With vdW-DF-cx, we obtain for As5Te4 (P-3m1) a formation energy of 0.05 eV per atom.
With DFT (r2SCAN), we obtain for Co2O3 (Pbcn) a V/N of 8.2 A^3/atom.
Calculations on Ag2HgSnTe2Se2 (C2) with r²SCAN+rVV10 yield a shear modulus G of 12 GPa and an elastic modulus (E) of 33 GPa.
Calculations on Mg2TeI2 (R3m) with HSE06+D3 yield a calculated minimum vertical gap between the valence and conduction bands of 3.30 eV, a density of 4.89 g/cm^3 and an energy relative to the most stable decomposition products of 10 meV/atom.
Calculations on Cu2SnSiSe4 (P3121) with r²SCANh yield a formation energy of -0.38 eV per atom.
Calculations on gadolinium iron oxide (GdFe3O6) (P21/c) with DFT (r2SCAN) yield a density of 6.31 g/cm^3 and an E_coh of 5.68 eV per atom.
With hybrid DFT (HSE06), we obtain for K3LiCuSiAs3 (P21/m) a calculated energy gap of 1.03 eV.
Calculations on ZnGaAl intermetallic (P3m1) with anisotropic Eliashberg theory in r²SCAN yield an anisotropic Eliashberg Tc (r2SCAN) of 4.0 K.
With hybrid DFT (HSE06), we obtain for Cu2BeSiS4 (I-4) a net spin moment of 0.00 μB per atom.
With r²SCAN+rVV10, we obtain for SrPbNdCoTi2O9 (P3c1) (remark: 4f moments left out) a net spin moment of 0.00 μB per atom.
With DFT (r2SCAN), we obtain for calcium copper oxide (CaCuO3) (Pnma) a formation energy of -1.53 eV per atom.
With r²SCAN with the gap of HSE06, with independent particles, we obtain for molybdenum trioxide (Pbcn) a max. principal optical refractive index extrapolated to zero photon energy of 2.37 and a Wemple–DiDomenico oscillator energy of 5.9 eV.
With DFT (r2SCAN), we obtain for a (112)-oriented surface of TaMo3 intermetallic (Imma) a surface energy of 3.24 J/m².
With DFT (r2SCAN), we obtain for Mg6PN3 (Ia-3) a formation energy of -0.76 eV per atom.
With DFT (r2SCAN), we obtain for thallium monotelluride (Fm-3m) a V/N of 32.6 A^3/atom. Measurements on TlTe (I4/mcm) find a volume of 32.37 Å³/atom (diffraction).
Calculations on B8AsP(11-20) surface (R3m) with r²SCAN+rVV10 yield a surface energy of 2.52 J/m².
With hybrid DFT (HSE06), we obtain for CoRh3O6 (R3) a calculated energy gap of 2.47 eV.
Calculations on the (001) surface of TaPt3 (Pmmn) with DFT (r2SCAN) yield a surface energy of 1.95 J/m².
Calculations on SrPd2Al2 intermetallic (I4/mmm) (wavelength: 633, thickness: 10) with PBEsol, for the best-conducting or the mean polarisation (remark: above a zero of ε1 at 3.92 eV that is too damped to count) yield a lowest plasmon resonance energy (max-conductivity or avg. polarization) of 12.58 eV.
With DFT (r2SCAN), we obtain for a (211)-oriented surface of yttrium magnesium aluminum boride (YMgAlB6) (Pmma) a surface energy of 2.07 J/m².
Calculations on LiNiSbO4 (Pmc21) with r²SCAN+U yield a largest local moment of 1.70 Bohr magnetons, a spontaneous magnetization of 0.00 T and a min(E_non-FM) − EFM of -2 meV per magnetic atom.
Calculations on Bi2Ge2O7(10-2) surface (P21/c) with DFT (r2SCAN) yield an IP of 5.79 eV.
Calculations on MgNb2O4 (Pnnm) with DD-RSH-CAM with spin-orbit coupling yield a calculated energy gap of 2.33 eV.
Calculations on Zn2BeO3 (Imm2) with r²SCAN with independent particles and HSE06's gap, where absorption reaches 1 per μm yield an optical absorption edge taken at α = 1 μm⁻¹ of 3.64 eV.